First-principles data

Formula & Space group & System & Functional & Remark & Computed least direct gap [eV] & observed \\
\hline
K$_{3}$B$_{6}$O$_{10}$Cl & R3m, rhombohedral & - & HSE06 & - & 6.91 & - \\
K$_{4}$Ge(P$_{2}$S$_{6}$)$_{2}$ & C2/c, monoclinic & geometry: r2SCAN-rVV10 & DD-r2SCANH with spin-orbit coupling & - & 4.07 & - \\
LiBaB$_{9}$O$_{15}$ & R-3c, rhombohedral & r²SCAN-relaxed geometry & G0W0@PBE & - & 8.76 & - \\
Ba$_{2}$In$_{2}$Se$_{5}$ & Pbca, orthorhombic & - & HSE06+D3 & - & 2.42 & - \\
orthorhombic Bi2ZnB2O7 & Pba2, no. 32 & at the r2SCAN geometry & G0W0@r2SCAN & - & 4.53 & - \\
TlBiS2 & R-3m & - & HSE06, corrected for spin-orbit coupling & - & 0.42 & band gap 0.4 eV \\
geikielite (MgTiO3) & R-3 & - & r2SCAN0 & - & 6.52 & band gap 3.7 eV (geikielite) \\
Ba$_{3}$ThSe$_{7}$ & Imm2, orthorhombic & - & HSEsol & - & 1.76 & - \\
rocksalt RbI & Fm-3m, cubic & - & r2SCANh & - & 5.00 & band gap 6.3 eV (rock salt, mostly low-temperature values) \\
CsErZnTe3 & Cmcm & on the r2SCAN+rVV10 structure & B3LYP & 4f levels left out & 2.51 & band gap 2.12 eV (approximate value) \\
Dy2S3 & Pnma & on the r2SCAN structure & G0W0@r2SCAN & 4f levels left out & 1.96 & band gap 1.77 eV (orthorhombic) \\
rocksalt RbBr & Fm-3m, cubic & geometry: r2SCAN-rVV10 & HSE06 & - & 5.53 & band gap 7.2 eV \\
C & Fd-3m, cubic & - & HSE06 & - & 7.03 & smallest direct gap 7.4 eV (diamond, single crystal, 300 K, type IIa, optical) \\
Cs2PdSe8 & I41/acd & - & HSE06 & - & 2.22 & - \\
perovskite BaSnO$_{3}$ & - & r²SCAN-relaxed geometry & an optimally tuned hybrid with spin-orbit coupling & - & 3.50 & smallest direct gap 3.57 eV (cubic perovskite, single crystal, 300 K, STEM-EELS) \\
ZnSeO$_{3}$ & Pbca, orthorhombic & - & vdW-DF-cx & - & 4.07 & - \\
rocksalt BaTe & - & - & HSE06+D3 & - & 2.60 & - \\
beta-KBH$_{4}$ & - & - & HSE06 & - & 7.43 & - \\
Tl$_{3}$TaS$_{4}$ & I-43m, cubic & - & HSE06, corrected for spin-orbit coupling & - & 2.90 & band gap 2.7 eV (optical absorption edge) \\
EuCdGeSe$_{4}$ & Ama2, orthorhombic & - & HSE06+D3 & - & 1.58 & band gap 2.25 eV (orthorhombic) \\
BaMn$_{2}$P$_{2}$ & I4/mmm, tetragonal & - & PBE+U & - & 0.95 & - \\
BaCuTeF & P4/nmm, tetragonal & r²SCAN-relaxed geometry & PBE0 & - & 2.60 & band gap 2.3 eV \\
CdI2-type MgI$_{2}$ & - & - & HSE06, corrected for spin-orbit coupling & - & 4.43 & - \\
Ca$_{3}$Fe$_{2}$Si$_{3}$O$_{12}$ garnet & - & - & PBE & - & 1.01 & - \\
monoclinic Cu$_{2}$GeS$_{3}$ & - & - & revTPSS & - & 0.19 & band gap 1.59 eV (exciton photoluminescence) \\
Tl$_{2}$TeBr$_{6}$ & P4/mnc, tetragonal & geometry: r2SCAN-rVV10 & G0W0@r2SCAN & - & 3.50 & optical gap 2.06 eV (optical) \\
2-MnP$_{4}$ & P-1, triclinic & r²SCAN-relaxed geometry & HSE06 & - & 1.69 & MnP4 (monoclinic 8-layer (8L), C2/c): band gap 0.28 eV (single crystal, thermal gap, twice the resistivity activation energy, resistivity vs temperature) \\
LBO (LiB$_{3}$O$_{5}$) & - & - & vdW-DF2 & - & 6.26 & band gap 7.78 eV (298 K, direct) \\
TlAsSe2 & P21/c & - & HSE06+D3 & - & 1.34 & - \\
CuP$_{2}$ & P2$_{1}$/c, monoclinic & - & HSE06+D3 & - & 1.57 & - \\
Hg$_{3}$AsS$_{4}$Br & P6$_{3}$mc, hexagonal & - & r2SCAN, corrected for spin-orbit coupling & - & 1.98 & - \\
LiSrAl$_{3}$N$_{4}$ & P-1, triclinic & r²SCAN-relaxed geometry & G0W0@r2SCAN & - & 5.11 & - \\